We ran HSE06 on ordered Ag2Cu2TiSe0.25S3.75 in Cm, No. 8 and found that its calculated widest gap near the Fermi level is 2.494 eV and its calculated gap between filled and empty levels is 2.494 eV.
When chalcopyrite cadmium silicon diphosphide is calculated with HSE12, the calculated widest gap near the Fermi level is 2.226 eV and the calculated gap between filled and empty levels is 2.226 eV. As measured, CdSiP2 (I-42d) has a band gap of 2.2 eV (chalcopyrite, 298 K).
When Zn4B6O13 in I-43m, No. 217 is calculated with r2SCAN+D3(BJ), the calculated widest gap near the Fermi level is 4.135 eV and the calculated gap between filled and empty levels is 4.135 eV. Experiment gives it a band gap of 5.82 eV (powder, absorption spectroscopy).
When InAl3As2Sb2 in P3m1 is calculated with HSE06, the calculated widest gap near the Fermi level is 0.426 eV and the calculated gap between filled and empty levels is 0.426 eV.
When Se-site Br (Br_Se) in MgAl2Se4 in I-42m, No. 121 (1 in every 20 substituted) is calculated with r2SCAN, the calculated widest gap near the Fermi level is 2.308 eV and the calculated gap between filled and empty levels is 0.000 eV.
We ran r2SCAN+D3(BJ)-ATM on cesium trifluorostannate in Pnma, No. 62 and found that its calculated widest gap near the Fermi level is 4.125 eV and its calculated gap between filled and empty levels is 4.125 eV.
When a neutral vacancy on the As sublattice (V_As) in ordered In0.5Al0.5P0.75As0.25 in Cmm2, No. 35 (32-atom host supercell) is calculated with B1WC, the calculated widest gap near the Fermi level is 1.174 eV, the calculated gap between filled and empty levels is 0.000 eV, the net spin moment of the cell is 0.989 μB and the largest spin moment on one atom is 0.083 μB.
When Ba-site Mg (Mg_Ba) in cubic perovskite barium zirconium oxide (1 in every 8 substituted) is calculated with HSE06, the calculated widest gap near the Fermi level is 5.010 eV and the calculated gap between filled and empty levels is 5.010 eV. In the lab, undoped BaZrO3 (cubic perovskite, Pm-3m) shows a band gap of 5.3 eV.
When a neutral vacancy on the Cl sublattice (V_Cl) (site 2 of 2) in Fr2AsCl5 in I4mm, No. 107 (32-atom host supercell) is calculated with HISS (remark: doubtful), the calculated widest gap near the Fermi level is 2.577 eV.
When RbLiCdS2 in C2/m, No. 12 is calculated with HSE06, the calculated widest gap near the Fermi level is 2.914 eV and the calculated gap between filled and empty levels is 2.914 eV.
We ran r2SCAN on Na substituting for In in InNbO4 in P2/c (1 in 4) (remark: doubtful) and found that its calculated widest gap near the Fermi level is 3.265 eV.
We ran HSE06 on Cd substituting for Ta in LaTaO4 in Cmc21 (1 in 4) and found that its calculated widest gap near the Fermi level is 2.526 eV, its calculated gap between filled and empty levels is 1.709 eV, its net spin moment of the cell is 3 μB and its largest spin moment on one atom is 0.832 μB.
When Se-site Si (Si_Se) in wurtzite magnesium selenide in P63mc, No. 186 (1 in every 36 substituted) is calculated with vdW-DF-C09, the calculated widest gap near the Fermi level is 1.127 eV and the calculated gap between filled and empty levels is 0.000 eV. When undoped MgSe (zinc blende, F-43m) is measured, the band gap is 4.05 eV (300 K).
When a 2D sheet of AuPS2 is calculated with HSE06, the calculated widest gap near the Fermi level is 1.737 eV and the calculated gap between filled and empty levels is 1.737 eV.
We ran LDA on a neutral S vacancy (next to 1 Ga, 1 Mg and 2 Y) in MgYGaS4 in Imma (28-atom cell) and found that its calculated widest gap near the Fermi level is 0.242 eV and its calculated gap between filled and empty levels is 0.242 eV.
When Cd-site Ga (Ga_Cd) (site 1 of 4) in Cd6S5Se in R3, No. 146 (1 in every 12 substituted) is calculated with r2SCAN+D4, the calculated widest gap near the Fermi level is 1.319 eV and the calculated gap between filled and empty levels is 0.000 eV.